Calculated properties

| compound | symmetry | case | measured | functional | remark | result |
|---|---|---|---|---|---|---|
| Li2AuIn | F-43m | - | - | PBE | - | density of states within about 0.2 eV of the Fermi level 0.313 states/eV per atom; mean Fermi velocity 10.39 10⁵ m/s |
| Ge3Ta5C5Sn3 | P3m1 | - | - | rev-vdW-DF2 | - | volume 17.8 Å³/atom |
| Ba3MnRhO6 | C2/c | - | - | PBE+U | - | magnetic moment 0.00 μB/atom |
| In2GaPSb2 | Imm2 | +5.4% shear, axes [100] and [001] | - | PBE | - | energy relative to the unstrained cell 8.874 meV/atom; shear stress 1.718 GPa |
| wurtzite indium monoantimonide | - | uniaxial [1-100] strain of +1.5% | - | PET-OMAD-S (machine-learned potential) | - | energy relative to the unstrained cell 1.269 meV/atom; uniaxial stress, positive in tension 0.773 GPa |
| ordered Hf0.5Zr0.5Ge | P4/mmm | - | - | LDA (VWN) | - | density of states within about 0.2 eV of the Fermi level 0.251 states/eV per atom; mean Fermi velocity 4.064 10⁵ m/s |
| Co6PtMn | P4/mmm | - | - | PBEsol | - | formation energy 0.05 eV/atom |
| GeSi7 | R3 | - | - | LDA | - | density of states within about 0.2 eV of the Fermi level 0.124 states/eV per atom |
| Hf2V2Si3Ge | Pm | on the lattice of Ti2V2Si3Ge | - | r2SCAN+rVV10 | - | density of states within about 0.2 eV of the Fermi level 0.472 states/eV per atom |
| Mo6SnS8 | R-3 | - | - | LDA | doubtful | density of states within about 0.4 eV of the Fermi level 0.460 states/eV per atom |
| CuAlI3Br | Cm | - | - | PBE+D3(BJ) | - | mean distance from the Al site to its 6 nearest neighbours 2.707 Å |
| WRuCo6 | P-6m2 | - | - | MACE-MPA-0 (machine-learned potential) | - | formation energy 0.04 eV/atom |
| KCuH3 | I4/mcm | uniaxial [110] strain of +2.4% | - | r²SCAN | doubtful: the cells may differ in a second way, such as a distortion that only some of them made, so their differences needn't come from the stated change | energy relative to the unstrained cell -2.976 meV/atom; uniaxial stress, positive in tension 0.031 GPa |
| VNbO5 | Pm | (001) plane strained biaxially by +1.6%, remaining dimensions unchanged | - | PET-OMat-S+D3(BJ) (machine-learned potential) | - | energy relative to the unstrained cell 5.309 meV/atom; mean in-plane stress, positive in tension 3.934 GPa |
| MgZn2Te3 | P3m1 | - | - | MACE-MPA-0 (machine-learned potential) | - | volume 31.5 Å³/atom |
| B2 HfRu | Pm-3m | - | - | PBEsol | - | density of states within about 0.2 eV of the Fermi level 0.234 states/eV per atom; mean Fermi velocity 7.144 10⁵ m/s; shear modulus (Hill average) 104.7 GPa; Young's modulus (Hill average) 270.1 GPa; elastic constant C11 400.3 GPa; elastic constant C12 121.9 GPa |
| GeSi11 | P-4m2 | +3.6% (001) biaxial strain | - | PBE | - | strain normal to the (001) plane -2.730 % |
| triniobium octachloride | - | sheet, fixed Nb3Br8 cell | - | PBE | - | work function 4.44 eV |
| ordered Zr0.5Hf0.5Se2 | P4/mmm | fixed ZrVSe4 cell | - | PBEsol | - | mean distance to the nearest neighbour 2.737 Å; mean distance from the Hf site to its 8 nearest neighbours 2.734 Å |
| ordered Si0.5Ge0.5 | R-3m | uniaxial [0001] strain of +0.5% | - | LDA | - | lattice constant a 3.898 Å; lattice constant c 19.16 Å; density 3.980 g/cm³; mean distance to the nearest neighbour 2.364 Å; shortest distance from Si to its first shell of neighbours 2.339 Å; longest distance from Si to its first shell of neighbours 2.388 Å |
| cubic caesium silver indium chloride | - | (001) plane strained biaxially by +4.5%, remaining dimensions unchanged | - | GLLB-SC | - | calculated smallest direct gap 2.584 eV |
| Hf3Sn3N8 | R-3m | - | - | PBEsol | doubtful: the gap is so narrow that the bands may be crossed or inverted | calculated smallest direct gap 0.119 eV |
| CdZnSeTe | P3m1 | - | - | RPBE | doubtful: so small a gap may close between the k-points | calculated band gap 0.03 eV |
| CsCl-type rhodium aluminide | - | - | - | PBEsol | - | mean Fermi velocity 5.092 10⁵ m/s; shear modulus (Hill average) 100.1 GPa; Young's modulus (Hill average) 259.5 GPa; elastic constant C11 314.5 GPa; elastic constant C12 161.7 GPa; elastic constant C44 119.8 GPa |
| trimolybdenum phosphide | I-42m | - | - | r²SCAN | - | formation energy -0.35 eV/atom |
| InAl3Sb4 | Pmm2 | -2.25% biaxial strain in the (100) plane, other dimensions held | - | HSE06@PBE | - | calculated smallest direct gap 1.565 eV |
| Pd3AgCoIn | P3m1 | - | - | PBEsol | - | density of states within about 0.2 eV of the Fermi level 1.179 states/eV per atom; spin polarisation near the Fermi level -69.14 %; largest spin moment on one atom 1.920 μB |
| 1T-titanium(IV) telluride | - | - | - | PBE+D3(BJ) | without LO-TO splitting | highest zone-center phonon 283 cm-1 |
| GaB5N4P2 | Amm2 | at 1 GPa | - | LDA | doubtful: the gap is so narrow that the bands may be crossed or inverted | calculated band gap 0.13 eV |
| CsPd2F5 | Imma | +2.25% biaxial strain in the (001) plane | unstrained CsPd2F5 (Imma): volume 17.03 Å³/atom (diffraction) | PET-MAD-S 1.6 (machine-learned potential) | - | volume 17.8 Å³/atom |
| PtHg2 | P4/mmm | - | - | r²SCAN | - | density of states within about 0.2 eV of the Fermi level 0.322 states/eV per atom; mean Fermi velocity 9.559 10⁵ m/s |
| ScYAl2O6 | P-3m1 | +1.6% (11-20) biaxial strain | - | LDA | - | electron effective mass 0.43 m_e |